According to vdW-DF2, Cu2Sb-type MnAlGe (space group P4/nmm) has a net magnetic moment μ of 0.66 μ_B/atom. In experiments on MnAlGe (P4/nmm), the saturation moment per atom is 0.567 μB (Cu2Sb type).
At the DFT (LDA) level, a trigonal Co2Fe(11-20) slab (space group P-3m1, No. 164) (6.2 Å slab) shows a net magnetic moment μ of 1.95 μ_B/atom.
At the DFT (LDA) level, a trigonal CV2(11-20) slab (space group P-3m1, No. 164) (7.2 Å slab) shows a net magnetic moment μ of 0.14 μ_B/atom.
According to DFT (PBEsol), a L21 SnFeRu2(110) slab (6.5 Å slab) has a net magnetic moment μ of 0.88 μ_B/atom.
According to DFT (PBEsol), a tetragonal CuMnAl2(110) slab (space group P4/mmm, No. 123) (6.0 Å slab) has a net magnetic moment μ of 0.71 μ_B/atom.
At the DFT (PBE) level, the (0001) surface of Fe3Co2 (space group R-3m) (4.1 Å film) shows a net magnetic moment μ of 2.37 μ_B/atom.
At the hybrid DFT (HSE06) level, LaErO3 (space group P3m1) shows a net magnetic moment μ of 0.60 μ_B/atom.
According to DFT (PBE), triclinic Mo2VTiS8 (space group P-1, No. 2) has a net magnetic moment μ of 0.06 μ_B/atom.
According to DFT (r2SCAN), hexagonal FeCo (space group P-6m2, No. 187) has a net magnetic moment μ of 2.30 μ_B/atom. As measured, FeCo (CuZn type, Pm-3m) has a saturation moment per atom of 2.35 μB (0 K, ordered state).
At the DFT (PBEsol) level, a tetragonal Co3Fe2(001) slab (space group I4/mmm, No. 139) (14.2 Å slab) shows a net magnetic moment μ of 2.11 μ_B/atom.
According to rVV10, monoclinic ZnMnCl4 (space group C2/m, No. 12) has a net magnetic moment μ of 0.83 μ_B/atom.
At the DFT (PBEsol) level, a hexagonal MoBaS3(10-10) slab (space group P6_3/mmc, No. 194) (5.8 Å slab) shows a net magnetic moment μ of 0.26 μ_B/atom.
At the hybrid DFT (HSE06) level, a hexagonal TiCs2PCl(11-20) slab (space group P-6m2, No. 187) (6.4 Å slab) shows a net magnetic moment μ of 0.13 μ_B/atom.
According to DFT (PBE), a (110) film of Nb (about 12 Å thick, with V for the outermost Nb) has a net magnetic moment μ of 0.59 μ_B/atom.
According to DFT (PBEsol), V2RuFe (space group P4/mmm) has a net magnetic moment μ of 0.30 μ_B/atom.
According to rev-vdW-DF2, a tetragonal Al2NiMn(110) slab (space group P4/mmm, No. 123) (3.9 Å slab) has a net magnetic moment μ of 0.59 μ_B/atom.
According to DFT (PBEsol), a L11 PtCo(11-20) slab (6.7 Å slab) has a net magnetic moment μ of 1.15 μ_B/atom.
At the revPBE level, the (001) face of cubic Co (cobalt metal) (space group Fm-3m, No. 225) (3.5 Å slab) shows a net magnetic moment μ of 1.80 μ_B/atom.
At the DFT (PBE) level, a L10 FeNi(110) slab (space group P4/mmm, No. 123) (10.5 Å slab) shows a net magnetic moment μ of 1.70 μ_B/atom.
According to DFT (PBEsol), a rhombohedral PdCo(11-20) slab (space group R-3m, No. 166) (7.9 Å slab) has a net magnetic moment μ of 1.12 μ_B/atom.
According to DFT (PBEsol), a (111) slab of PdNi3 (≈8 Å thick, Ni → Co substitution at the outermost Ni sites) (remark: doubtful) has a net magnetic moment μ of 1.05 μ_B/atom.
At the WC level, B2 PdMn (space group Pm-3m) shows a net magnetic moment μ of 2.21 μ_B/atom.
At the DFT (LDA) level, a bcc elemental iron(001) slab (8.5 Å slab) shows a net magnetic moment μ of 2.54 μ_B/atom.
At the WC level, CdAlCrS4 (space group Imma) shows a net magnetic moment μ of 0.43 μ_B/atom.
According to DFT (PBE), a tetragonal Mn2BaP2(101) slab (space group I4/mmm, No. 139) (3.6 Å slab) has a net magnetic moment μ of 1.25 μ_B/atom.
According to DFT (PBEsol), a trigonal MnCdTe2(11-20) slab (space group P3m1, No. 156) (4.5 Å slab) (remark: not the ground state) has a net magnetic moment μ of 1.25 μ_B/atom.
At the DFT (LDA) level, cubic MnBe3 (space group Pm-3m, No. 221) shows a net magnetic moment μ of 0.19 μ_B/atom.
According to DFT (PBE), an orthorhombic HFeSe2(010) slab (space group Pnnm, No. 58) (8.9 Å slab) has a net magnetic moment μ of 0.50 μ_B/atom.
According to DFT (PBE), a monoclinic CrFeSi2(001) slab (space group P2_1, No. 4) (13.5 Å slab) has a net magnetic moment μ of 0.34 μ_B/atom.
According to DFT (PBEsol), a sheet of MnGeCl6 (space group R3) (2 layers) has a net magnetic moment μ of 0.62 μ_B/atom.
At the DFT (LDA) level, CoRu (space group P4/mmm) (remark: doubtful) shows a net magnetic moment μ of 0.00 μ_B/atom.
At the DFT (PBE) level, perovskite TiYO3 shows a net magnetic moment μ of 0.20 μ_B/atom. In the lab, it shows a saturation moment per atom of 0.168 μB (orthorhombic GdFeO3-type perovskite, single crystal, 5 K, SQUID magnetometry).